When WSeS in Cm is calculated with PBE+D3(BJ), the minimum first-shell coordination distance d_min of S is 2.401 angstrom and the largest S–ligand distance in the first coordination shell is 2.409 angstrom.
When La3MnNi2Si7 in Amm2 is calculated with DFT (PBE), the cell parameter a is 4.265 angstrom, the b lattice parameter is 4.146 angstrom and the unit-cell edge length c is 26.43 angstrom.
We ran HSE06@PBE on a sheet of H4MgCdO4 (+2% biaxial strain in its plane) and found that its E_vac − E_VBM is 5.64 eV.
We ran PET-MAD-S 1.6 (machine-learned potential) on rhombohedral Sc4 Se1 Te2 in No. 166 and found that its shear modulus (VRH average) is 30.07 GPa, its Hill Young's modulus E_H is 78.77 GPa, its single-crystal elastic constant C11 is 113.4 GPa, its single-crystal elastic constant C12 is 35.29 GPa, its single-crystal elastic constant C13 is 55.27 GPa and its single-crystal elastic constant C33 is 103.2 GPa.
When Au2CuInSn4 in Pmn21 (at 1.5 GPa) is calculated with DFT (PBEsol), the largest Sn–ligand distance in the first coordination shell is 3.490 angstrom and the volumetric strain is -1.969 %.
When monoclinic Nb2O5 (niobia) in No. 10 is calculated with DFT (PBEsol), the lowest zone-center optical phonon frequency (negative if imaginary) is -191.9 1/cm, the direction-averaged optical dielectric constant is 6.437 and the static refractive index n(0) averaged over directions is 2.537. As measured, Nb2O5 (P2/m) has a refractive index of 2.6 (H, at 632.8 nm).
When hexagonal Ge1 Si1 in No. 187 (uniaxially strained by -2% along [11-20]) is calculated with GFN1-xTB (tight binding), the energy difference ΔE with respect to the unstrained lattice is 3.298 meV per atom and the applied uniaxial stress (σ > 0 for tension) is -2.321 GPa.
We ran DFT-LDA on hexagonal InN (indium mononitride) in No. 187 and found that its volume per atom is 13.0 Å³ per atom. As measured, InN (P63mc) has a volume of 15.39 Å³/atom (diffraction).
We ran DFT (PBEsol) on MgZn3O4 in P-4m2 (+4.5% uniaxial strain along [110]) (remark: without LO-TO splitting) and found that its top zone-centre optical mode is 578 1/cm.
We ran r2SCAN meta-GGA on trigonal As3 Br2 Ca6 Cl1 in No. 157 and found that its volume per atom is 31.2 Å³ per atom.
We ran PBE+D3 on romarchite (tin(II) oxide) (+3.6% equibiaxial strain in (001), other strain components zero) and found that its energy difference ΔE with respect to the unstrained lattice is 21.66 meV per atom and its average in-plane stress (tensile positive) is 4.815 GPa.
When AuIn2Sn2 in Aea2 (+4.5% biaxial strain in the (001) plane, other dimensions held) is calculated with DFT (PBEsol), the average in-plane stress (tensile positive) is 4.447 GPa.